Calculated properties

crystal; symmetry; system; functional; remark; calculated band gap [eV]; experimental value
Ti4CoAg3; P4/mmm; -; PBEsol+DMFT; -; 0.00; -
MgNa2Se4Sn; I-4, #82; (100) facet, 10.3 Å thick film; HISS; -; 3.02; -
Co3Pd3V4; Pm, #6; -; HISS; -; 0.00; -
CuTeY2; Cmcm, #63; (010) facet, 11.2 Å thick film; PBEsol; -; 0.00; -
AuFePd3; C2/c, #15; (001) facet, 9.0 Å thick film; r²SCAN; -; 0.00; -
La3Zn2Al; P4/mmm; -; HSE06; -; 0.00; -
AuMgPdY; F-43m, #216; (110) facet, 9.6 Å thick film; PBEsol; -; 0.00; -
B4UW; Cmmm, #65; -; MS0; -; 0.00; -
Nb3Pt2Ti4; P-3m1, #164; -; AM05; -; 0.00; -
In2TeS; Pmn21; (110) surface, 12.5 Å film; HSE06; doubtful; 1.63; -
CuLi5O4; P-1, #2; (100) facet, 9.9 Å thick film; PBEsol; -; 1.06; -
F5Rb2Ti; Immm, #71; (010) facet, 15.8 Å thick film; r2SCAN+D3(BJ)-ATM; -; 0.00; -
In8AlGaP6Sb4; C2; -; evGW@r2SCAN; -; 0.67; -
CrB-type ScSi; Cmcm, #63; (100) facet, 4.0 Å thick film; r2SCAN+D3(BJ)-ATM; -; 0.00; bulk ScSi (Cmcm): band gap = 0 eV (metallic, no gap)
AgBr; -; (110) film, about 14 Å thick, with Cs for the outermost Ag; HSEsol; -; 0.00; -
MgLi2SiSe2S2; C2; -; HSE06; -; 3.86; -
CsKSnZn; Ama2, #40; -; LDA; -; 0.53; -
V2W5; C2/m, #12; (001) facet, 6.9 Å thick film; HSE06; -; 0.00; -
ordered Sc0.2In0.6Ga0.2N; R3m, #160; (11-20) facet, 6.9 Å thick film; HISS; -; 2.34; -
NiSn; P6/mmm, #191; (10-10) facet, 10.6 Å thick film; HISS; -; 0.00; -
C1b AuMnSb; -; -; PBEsol; -; 0.00; -
OSc; R-3m, #166; -; r2SCAN+D3(BJ)-ATM; -; 0.00; -
CaClFeO2; C2/m, #12; (100) facet, 4.7 Å thick film; HSE03; "not the ground state; doubtful: the run may have ended in a false, metastable or unconverged electronic or spin state"; 0.00; -
BaIn2Po4; I422, #97; -; PBEsol; -; 0.00; -
rhombohedral Cl3Cr; R-3, #148; -; HSE06; -; 3.83; optical gap = 1.76 eV (single crystal, low-temperature absorbance)
Ba3Y2O6; I4/mmm; (101) surface, 8.5 Å film; r²SCAN; -; 3.20; -
Al3BNP3; Cm; (010) surface, 5.2 Å film; r2SCAN+D4; -; 0.42; -
Mg2PtSr; Cmcm, #63; (001) facet, 16.2 Å thick film; HSE06; -; 0.00; -
orthorhombic antiperovskite Ba3GeO; -; (001) facet, 7.4 Å thick film; HISS; -; 0.34; Ba3GeO (Pnma): optical gap = 0.58 eV (at an unstated temperature, by diffuse reflectance, on a polycrystal)
CuNi2Sn4; R-3m, #166; -; HSE12s; -; 0.00; -
Ni3Pb; Pm-3m, #221; -; HSE06; -; 0.00; -
As2Sc3; Pnma, #62; -; HSE06; -; 0.00; -